We ran r²SCAN+rVV10 on Al4BiAs3 [P-43m] and found that its density is 4.54 g/cm³, its energy above competing phases is 60 meV/atom and its cohesive energy is 3.73 eV/atom. When LiLa(CO3)2 [C2/c] is calculated with r²SCAN+rVV10, the density is 3.95 g/cm³, the energy above competing phases is -37 meV/atom and the cohesive energy is 6.22 eV/atom. When MgZr5N6 [C2/m] is calculated with r²SCAN+rVV10, the magnetic moment is 0.00 μB per atom. When Bi2MgTe4 [R-3m] (temperature: 900, bands: hse06) is calculated with Boltzmann transport at a constant relaxation time (r²SCAN's bands fitted to HSE06's, with spin-orbit coupling), the Seebeck coefficient without doping at 900 K is -68 μV/K. We ran r2SCAN on sodium ethanedioate [P2_1/c] and found that its bulk modulus is 43 GPa. When monocalcium silicate [C2/c] is calculated with r2SCAN, the density is 3.09 g/cm³, the energy above competing phases is 41 meV/atom and the cohesive energy is 6.29 eV/atom. Experiment gives CaSiO3 (monoclinic) a density of 2.92 g/cm³ (298 K). We ran r²SCAN+rVV10 on CaMg2As2 [P-3m1] and found that its volume is 23.1 Å³ per atom. Experimentally, CaMg2As2 (P-3m1) has a volume of 23.26 Å³/atom (diffraction). We ran r²SCAN+rVV10 on the (001) surface of GaSn2Bi [I-42d] and found that its surface energy is 0.62 J/m². When the Ta3Nb7 (110) surface [C2/m] is calculated with r2SCAN, the work function is 4.03 eV. When AcGe2 [I4_1/amd] is calculated with the Boltzmann equation for a metal (on r²SCAN's electron-phonon coupling, with PBEsol's spin-orbit correction), the mean free path of electrons at 300 K in r2SCAN, with any correction for spin-orbit coupling is 3.7 nm, the phonon-limited resistivity at 300 K is 69.76 μΩ cm, the resistivity at 300 K of a square wire 8 nm wide in r2SCAN, with any correction for spin-orbit coupling is 89.2 μΩ cm, the Drude lifetime of the electrons at 300 K in r2SCAN, with any correction for spin-orbit coupling is 5.4 fs, the ratio of the highest to the lowest resistivity by direction in r2SCAN, with any correction for spin-orbit coupling is 1.08 and the phonon-limited resistivity at 300 K along the best direction in r2SCAN, with any correction for spin-orbit coupling is 66.26 μΩ cm. We ran r2SCAN on Na4Au3Al [I4/mcm] and found that its volume is 21.8 Å³ per atom. When BaCrF5 [P2_12_12_1] is calculated with r2SCAN, the lowest optical vibration at Γ is 39 cm⁻¹. When LaIrGa6 [P4/mmm] is calculated with r2SCAN, the calculated band gap is 0.00 eV. When the TbNi2Ir3 (21-32) surface [P6/mmm] (spin-restricted) is calculated with r2SCAN, the work function is 4.47 eV. When the (001) surface of CuAl3Sb2Se2 [P-4m2] is calculated with r2SCAN, the surface energy is 0.26 J/m². When AcIr3Ga2 [P6/mmm] is calculated with r2SCAN, the density is 14.38 g/cm³, the energy above competing phases is -63 meV/atom, the cohesive energy is 5.81 eV/atom and the states at Fermi level is 0.52 per eV per atom. When orthorhombic beryllium silicon nitride is calculated with r²SCAN+rVV10, the bulk modulus is 238 GPa. We ran HSE06 on SrSn(AsO4)2 [C2/m] and found that its magnetic moment is 0.00 μB per atom. We ran r²SCAN+rVV10 on BiCuP2Se6 [P-31c] and found that its formation energy is -0.21 eV per atom. When Cs2VF5 [P4/mmm] is calculated with HSE06 with independent particles, the Abbe number on HSE06's bands is 73.2, the electronic permittivity by independent particles on HSE06's bands is 2.15 and the absorption coefficient at 193 nm on HSE06's bands is 0.441 per μm. When the Ti2CO (100) surface [I4_1/amd] is calculated with r2SCAN, the surface energy is 1.53 J/m². When Sr2FePdO6 [R-3] is calculated with Boltzmann equation in r²SCAN+U (remark: without scattering by electrons or spins; metallic, and in good metals electrons carry most of the heat; the lattice part leaves out scattering by electrons, so may be too high), the ratio of the best direction's lattice thermal conductivity to the worst's at 300 K by the Boltzmann equation in r2SCAN+U is 1.10, the lattice thermal conductivity in its worst direction at 300 K by the Boltzmann equation in r2SCAN+U is 1.56 W/(m K) and the mean lattice thermal conductivity in r2SCAN+U at 300 K is 1.62 W/(m K). We ran r2SCAN on farringtonite magnesium orthophosphate [P2_1/c] and found that its lattice thermal conductivity along a at 300 K by the Boltzmann equation in r2SCAN is 9.55 W/(m K), its lattice thermal conductivity along b at 300 K by the Boltzmann equation in r2SCAN is 5.68 W/(m K), its lattice thermal conductivity along c at 300 K by the Boltzmann equation in r2SCAN is 8.86 W/(m K), its free path beyond which half of the heat is carried at 300 K by the Boltzmann equation in r2SCAN is 26.7 nm, its mean lattice thermal conductivity with one isotope of each element at 300 K by the Boltzmann equation in r2SCAN is 7.64 W/(m K) and its share of the heat-carrying phonons' scattering that is by four-phonon collisions at 300 K by the Boltzmann equation in r2SCAN is 8.1 %. When Y3InO6 [Ia-3] is calculated with r²SCAN, harmonic, the lowest optical phonon at Γ (negative if imaginary) by r2SCAN is 105 cm⁻¹, the highest phonon at Γ without the LO shift by r2SCAN is 587 cm⁻¹, the lowest phonon among the waves that double the cell (negative if imaginary) by r2SCAN is 67 cm⁻¹, the most imaginary phonon (negative, or 0 if there is none) by r2SCAN is 0 cm⁻¹, the top of the phonon spectrum by r2SCAN is 612 cm⁻¹ and the mean phonon frequency by r2SCAN is 317 cm⁻¹.